Calculated properties

[EAM (force field)] Pd (palladium), +2.4% uniaxial strain along [110]: strain-induced change in total energy = 2.406 meV/atom, stress along the uniaxial loading direction (positive for tension) = 2.038 GPa
[HSE06+D3(BJ)] NbO2F in Cc: theoretical bandgap = 3.91 eV; vs experimental value: NbO2F (alloy, Pm-3m): band gap 3.2 eV